First-principles data

rVV10 gives WMoTe4 (space group P21/m) ((001)-plane biaxial strain: +2.4%, cell clamped out of plane) (remark: doubtful) an energy relative to the unstrained cell of 14.52 meV/atom.

DFT (PBEsol) gives ZnAl2GeO6 (space group I4/m) a volume of 10.7 Å³/atom.

HSE06 hybrid DFT gives ScInN2 (space group Cm) a calculated band gap of 2.04 eV.

DFT (PBEsol) gives NbMoAs4 (space group Cm) (-1.2% strain applied along the [010] axis) a density of states within about 0.2 eV of the Fermi level of 0.454 states/eV per atom, an energy relative to the unstrained cell of 1.045 meV/atom and a uniaxial stress, positive in tension of -2.022 GPa.

r2SCAN meta-GGA gives Zr2N2O (space group Cc) a mean distance from the Zr site to its first shell of neighbours of 2.186 Å.

DFT (PBE) gives TlGaNP (space group R3m) (P = 3 GPa) (remark: doubtful) a mean Fermi velocity of 7.688 10⁵ m/s.

DFT (PBE) predicts that PtCoB2 (space group I-4m2) has a volume of 9.4 Å³/atom.

DFT (PBE) gives famatinite-type Cu3AsSe4 ((100) in-plane biaxial strain of +1.5%) a density of states within about 0.2 eV of the Fermi level of 0.410 states/eV per atom, an energy relative to the unstrained cell of 2.056 meV/atom and a mean in-plane stress, positive in tension of 0.989 GPa.

DFT (PBE) gives MgZnO2 (space group R-3m) (-1% strain applied along the [1-100] axis) an energy relative to the unstrained cell of 0.865 meV/atom and a uniaxial stress, positive in tension of -2.710 GPa.

r2SCAN meta-GGA predicts that Pb2ZrHfO6 (space group Pmm2) ((001) in-plane biaxial strain of +2%) has a longest distance from Zr to its first shell of neighbours of 2.176 Å and a strain normal to the (001) plane of -1.617 %.

DFT (PBEsol) gives GaAl3N4 (space group Cm) ((001) in-plane biaxial strain of -1%) a longest distance from Al to its first shell of neighbours of 1.902 Å and a strain normal to the (001) plane of 0.710 %.

DFT (PBE) predicts that BaSrNb2O6 (space group Fm-3m) ((001) in-plane biaxial strain of -1.5%) has a density of 6.292 g/cm³, a mean distance to the nearest neighbour of 2.190 Å, a shortest distance from Nb to its first shell of neighbours of 2.014 Å, a longest distance from Nb to its first shell of neighbours of 2.062 Å and a strain normal to the (001) plane of 0.846 %.

LAK gives AgCuSn2 (space group P-3m1) a density of states within about 0.2 eV of the Fermi level of 0.323 states/eV per atom and a mean Fermi velocity of 10.83 10⁵ m/s.

PBE+D3 predicts that CsPbI3 (space group I4/mcm) (+2.4% uniaxial strain along [100]) has a calculated band gap of 1.43 eV.

r2SCAN meta-GGA predicts that TiTaC2 (space group R-3m) (on the lattice of HfTaC2) has a calculated band gap of 0.00 eV.

DFT (PBEsol) gives InAlNAs (space group R3m) (constrained to the InGaNAs lattice) a density of states within about 0.2 eV of the Fermi level of 0.106 states/eV per atom.

DFT (PBE) predicts that BiRuO3 (space group R3c) (+1.5% strain applied along the [0001] axis) has a volume of 12.5 Å³/atom.

r2SCAN meta-GGA predicts that Cu3Co (space group Fm-3m) (constrained to the Cu3Al lattice) has a calculated band gap of 0.00 eV.

PET-MAD-S 1.6 (machine-learned potential) predicts that Ti3W3Sb2 (space group R32) has a formation energy of -0.18 eV/atom.

DFT-LDA gives CrTaNb2N4 (space group R-3m) (constrained to the TiTaNb2N4 lattice) a net magnetic moment of 0.28 μB/atom.

DFT (PBE) gives PdPtAu2 (space group P-6m2) a formation energy of 0.00 eV/atom.

PBE+D3(BJ) gives WMoS4 (space group Pm) ((001) in-plane biaxial strain of +0.75%) a lattice constant a of 5.507 Å, a lattice constant b of 3.179 Å, a lattice constant c of 6.263 Å, a density of 6.464 g/cm³, a mean distance to the nearest neighbour of 2.406 Å and a shortest distance from Mo to its first shell of neighbours of 2.406 Å.

DFT (PBEsol) predicts that GaVCSn (space group P3m1) has a net magnetic moment of 0.00 μB/atom.

DFT (PBE) predicts that In2GaAlP4 (space group R3m) (+1.2% strain applied along the [11-20] axis) has a hole mass (harmonic mean over directions) of 0.186 m_e, an energy relative to the unstrained cell of 1.016 meV/atom and a uniaxial stress, positive in tension of 1.172 GPa.

r2SCAN+rVV10 gives P2OSe2 (space group P4/nmm) (remark: doubtful) a density of states within about 0.2 eV of the Fermi level of 0.059 states/eV per atom.

DFT (PBEsol) gives GeTi2O6 (space group C2) (on the lattice of HfTi2O6) a mean distance to the nearest neighbour of 1.816 Å and a mean distance from the Ge site to its 4 nearest neighbours of 1.793 Å.

DFT (PBE) gives ZrSi3O8 (space group P2/m) (remark: without LO-TO splitting) a highest zone-center phonon frequency of 886 cm-1.

DFT (PBE) predicts that Pb2BiTaO6 (space group Amm2) ((001) in-plane biaxial strain of -1.5%) has a mean electron effective mass of 0.53 m_e.

DFT (PBE) predicts that a two-dimensional (2D) nanosheet of ReSTe (constrained to the NbSTe lattice) (remark: doubtful) has a largest spin moment on one atom of 0.127 μB.

r2SCAN+rVV10 predicts that cesium hexafluoroarsenate (CsAsF6) (space group R-3) has a mean electron effective mass of 0.85 m_e.

SevenNet-l3i5+D3(BJ) (machine-learned potential) gives nevskite (bismuth monoselenide) ((0001) in-plane biaxial strain of -1.6%) a volume of 28.9 Å³/atom. Experiment gives unstrained BiSe (Fm-3m) a volume of 26.87 Å³/atom (diffraction).

PET-OMat-S (machine-learned potential) gives HfTiTa2Nb2C6 (space group P3m1) (+1.2% uniaxial strain along [0001]) a volume of 11.4 Å³/atom.